Cu2SnSb (space group R-3m); BEEF-vdW; energy of formation: 0.17 eV/atom
Ba3Zn (space group P4/mmm); WC; volume: 40.0 Å³/atom
TlCaSeCl (space group R3m), using the CaTlSeBr cell parameters; r2SCAN+rVV10; lowest optical phonon at the zone centre (negative if imaginary): 55.44 cm⁻¹
Rh₃PtSr₂ (space group R3̄m); WC; density of states within about 0.2 eV of the Fermi level: 0.932 states/eV per atom
VS₂IBr (space group P1̄); HSE06+D3 (remark: without LO-TO splitting); top optical phonon: 635 cm-1
RbKCs₂S₂ (space group P4̄m2); PBEsol+D3(BJ); mean electron mass: 0.34 m_e
Ga₃Ni₃RuFe₂Mn₃ (space group Imm2); DFT (r2SCAN); mean distance from Fe to its 8 nearest neighbours: 2.479 Å
pyrite-type PtSb2 (space group Pa-3), -2.25% biaxial strain in the (001) plane; SevenNet-0 (machine-learned potential); volume: 23.2 Å³/atom; vs expt.: unstrained PtSb2 (Pa-3): volume = 22.28 Å³/atom (diffraction)
CuAuMg₂ (space group P4/mmm); DFT (r2SCAN); density: 7.828 g/cm³; mean distance to the nearest neighbour: 2.774 Å; lattice constant a: 4.445 Å; lattice constant c: 3.318 Å; mean distance from the Cu site to its 8 nearest neighbours: 2.774 Å
Ir₂ZnS₄ (space group Fd3̄m); SCAN0; computed band gap: 3.09 eV
cesium tin chloride (space group Pnma); DFT (PBEsol); hole mass (harmonic mean over directions): 2.817 m_e; shear modulus (Hill average): 7.79 GPa; Young's modulus (Hill average): 20.29 GPa; highest zone-centre vibration of the computed cell: 269.3 cm⁻¹; Poisson's ratio (Hill average): 0.302; longitudinal speed of sound in a polycrystal: 2.678 km/s
W₅Ta (space group Cmmm); MN12-L; density of states within about 0.2 eV of the Fermi level: 0.320 states/eV per atom
ordered Au₅Sn₀.₅Ge₀.₅ (space group P1̄); DFT (PBEsol); energy of formation: 0.00 eV/atom
AlBP₂ (space group P3m1), uniaxial strain ∥ [11̄00]: +0.5%; r2SCAN+D3(BJ); computed band gap: 0.74 eV
AlCo₂Ge₂ (space group P3̄m1); DFT (PBEsol); elastic constant C33: 362.7 GPa; elastic constant C44: 61.22 GPa; Drude plasma energy (mean over directions): 4.051 eV; Drude plasma energy (in the basal plane): 4.293 eV; Drude plasma energy (along c): 3.519 eV; resistivity times mean free path, ρλ (mean over directions): 15.52 10⁻¹⁶ Ω m²
zirconium disulfide (space group R3̄m); r2SCAN+D3(BJ); lattice constant a: 3.673 Å; lattice constant c: 52.97 Å; density: 3.751 g/cm³; mean distance to the nearest neighbour: 2.563 Å; vs expt.: ZrS2 (C6 (CdI2 type), P-3m1): density = 3.87 g/cm³ (298 K)
Zn₂Cd₂S₃Se (space group R3m); B1WC; computed band gap: 2.10 eV
Ga₂Al₃N₄P (space group Imm2); hybrid DFT (HSE06); computed band gap: 0.72 eV
SrIn2Ag3 (space group P6/mmm); optB88-vdW (remark: doubtful: it includes the strain energy of another functional's geometry); energy of formation: -0.21 eV/atom
Al₄Ni₃Ag (space group Cmmm); r2SCAN-L; energy of formation: -0.47 eV/atom
CsAcSe2 (space group P63/mmc), +1.6% biaxial strain in the (11-20) plane, other dimensions held; DFT (PBEsol); energy relative to the unstrained cell: 4.177 meV/atom; mean in-plane stress, positive in tension: 1.084 GPa
LuY₃B₄ (space group Cm), biaxially strained by +1.6% in the (001) plane; hybrid DFT (HSE06); lowest optical phonon at the zone centre (negative if imaginary): 110.5 cm⁻¹
GaInPdBa (space group R3m); PET-MAD-S 1.6 (machine-learned potential); volume: 26.9 Å³/atom
AlAu₆Mo (space group P4/mmm); DFT (PBEsol) (remark: not the ground state); elastic constant C13: 160.5 GPa; elastic constant C33: 181.9 GPa; elastic constant C44: 48.93 GPa; largest spin moment on one atom: 1.720 μB; Poisson's ratio (Hill average): 0.426; longitudinal speed of sound in a polycrystal: 3.516 km/s
BaB₂HfO₆ (space group R3̄c); HSE06+BSE; binding energy of the lowest direct exciton: 0.904 eV; refractive index at 589 nm with excitons: 1.835
AlSc₂Ga₂N₅ (space group R3m), under 3 GPa pressure; PET-OMat-S (machine-learned potential); volume: 10.1 Å³/atom
ZrV2S4Se2 (space group P-3m1); vdW-DF2; density of states within about 0.2 eV of the Fermi level: 0.496 states/eV per atom; spin polarisation near the Fermi level: 89.40 %; largest spin moment on one atom: 1.209 μB
AuCaSb (space group P6₃mc); DFT (r2SCAN); volume: 25.1 Å³/atom; vs expt.: AuCaSb (P63/mmc): volume = 23.85 Å³/atom (diffraction)
InTi₄GeC₂ (space group P6̄m2); OFR2; density of states within about 0.2 eV of the Fermi level: 0.413 states/eV per atom
ZnIrNb (space group P6̄2m); DFT (PBEsol); volume: 15.0 Å³/atom
VMgO₃ (space group Cmcm), biaxially strained by +0.8% in the (100) plane; DFT (PBEsol); lowest optical phonon at the zone centre (negative if imaginary): 95.72 cm⁻¹
NaBaBi (space group F-43m); hybrid DFT (HSE06); computed smallest direct gap: 1.604 eV